When ordered Mg₀.₂Zn₀.₈Se (I-4m2) is calculated with PET-MAD-S 1.6 (machine-learned potential), the volume is 23.4 Å³ per atom.
When Ni2CuIn (Fm-3m) is calculated with SevenNet-0 (machine-learned potential), the energy relative to the I4/mmm structure is 8.71 meV/atom.
We ran PBEsol on WNi4 (R-3m) and found that its spin polarisation near the Fermi level is -53.51 %, its shear modulus (Hill average) is 43.25 GPa, its Young's modulus (Hill average) is 122.1 GPa, its elastic constant C11 is 311.5 GPa, its elastic constant C12 is 254.5 GPa and its elastic constant C13 is 132.6 GPa. In experiments on WNi4 (alloy, Fm-3m), the Young's modulus is 253 GPa (film, nanoindentation).
We ran rSCAN on TiZnAl2 (I4/mmm) and found that its calculated band gap is 0.00 eV.
We ran PBEsol on TiW₄C₅ (P-6m2) (remark: without LO-TO splitting) and found that its highest zone-center phonon frequency is 740 cm⁻¹.
When Ru3Al2Si (P4/mmm) (on the lattice of Co3Al2Si) is calculated with PBEsol (remark: without LO-TO splitting), the highest zone-center phonon frequency is 467 cm⁻¹.
When AgBrCl (P2₁/m) is calculated with vdW-DF-cx, the volume is 25.2 Å³ per atom.
When VSTe (R-3m) is calculated with r2SCAN+D3(BJ) (remark: without LO-TO splitting), the highest zone-center phonon frequency is 334 cm⁻¹.
When HfZr₂S₂Se₄ (P3m1) is calculated with r2SCAN+rVV10, the mean electron effective mass is 0.54 electron masses.
We ran HSE06 on TaAl2 (P6/mmm) (on the lattice of ZrAl2) and found that its density of states within about 0.2 eV of the Fermi level is 0.872 states/eV per atom and its mean Fermi velocity is 3.914 10⁵ m/s.
When AuLiH₂ (R-3m) (-1.5% uniaxial strain along [0001]) is calculated with r2SCAN, the energy relative to the unstrained cell is 0.755 meV/atom and the uniaxial stress, positive in tension is -1.426 GPa.
When InCa₂IO₆ (R3) is calculated with PBEsol, the calculated smallest direct gap is 1.243 eV.
We ran LDA on RhAgSe₂ (R3m) (remark: doubtful: it includes the strain energy of another functional's geometry) and found that its formation energy is -0.20 eV per atom.
We ran LDA on BaGa2O4 (P6322) and found that its formation energy is -2.54 eV per atom.
We ran r2SCAN on AuNiIrBa (R3m) and found that its density of states within about 0.2 eV of the Fermi level is 0.538 states/eV per atom, its mean Fermi velocity is 3.652 10⁵ m/s, its Drude plasma energy (mean over directions) is 3.218 eV, its Drude plasma energy (in the basal plane) is 3.756 eV, its Drude plasma energy (along c) is 1.685 eV and its resistivity times mean free path, ρλ (mean over directions) is 20.50 10⁻¹⁶ Ω m².
We ran r2SCAN on ordered Sc₂In₀.₅Al₀.₅ (P-6m2) (+1.5% shear strain between [0001] and [1-100]) and found that its mean distance to the nearest neighbour is 2.923 Å, its shortest distance from Sc to its first shell of neighbours is 2.865 Å and its longest distance from Sc to its first shell of neighbours is 3.303 Å.
We ran N12-SX on CdLiKTe₂ (I-4m2) and found that its mean electron effective mass is 0.18 electron masses.
We ran r2SCAN on SrMg3Ge2 (Pn-3m) and found that its volume is 26.2 Å³ per atom.
We ran PBEsol on Ni₂YbSi₂ (I4/mmm) (-1.5% biaxial strain in the (100) plane) and found that its density of states within about 0.2 eV of the Fermi level is 1.379 states/eV per atom, its energy relative to the unstrained cell is 4.885 meV/atom and its mean in-plane stress, positive in tension is -3.781 GPa.
When Ti₂CaSrO₆ (Imm2) is calculated with PBEsol, the highest zone-centre vibration of the computed cell is 814.7 cm⁻¹.
We ran PBEsol+D3 on AsPTe₃ (P2/m) and found that its formation energy is 0.06 eV per atom.
When WMnF₆ (R-3) is calculated with PET-OMat-S (machine-learned potential), the lowest optical phonon at the zone centre (negative if imaginary) is 61.82 cm⁻¹.
We ran r2SCAN+rVV10 on PtRhFeV (Pmmm) (+1% uniaxial strain along [001]) (remark: doubtful) and found that its net magnetic moment is 0.42 μB per atom.
When RbIrS2 (R-3m) is calculated with PBEsol on HSE06 bands+SOC, the electron mobility at 300 K (mean over directions) is 115.4 cm²/(V s), the electron mobility at 300 K (in the basal plane) is 143.5 cm²/(V s), the electron mobility at 300 K (along c) is 59.12 cm²/(V s), the hole mobility at 300 K (mean over directions) is 20.12 cm²/(V s), the hole mobility at 300 K (in the basal plane) is 25.89 cm²/(V s) and the hole mobility at 300 K (along c) is 8.586 cm²/(V s).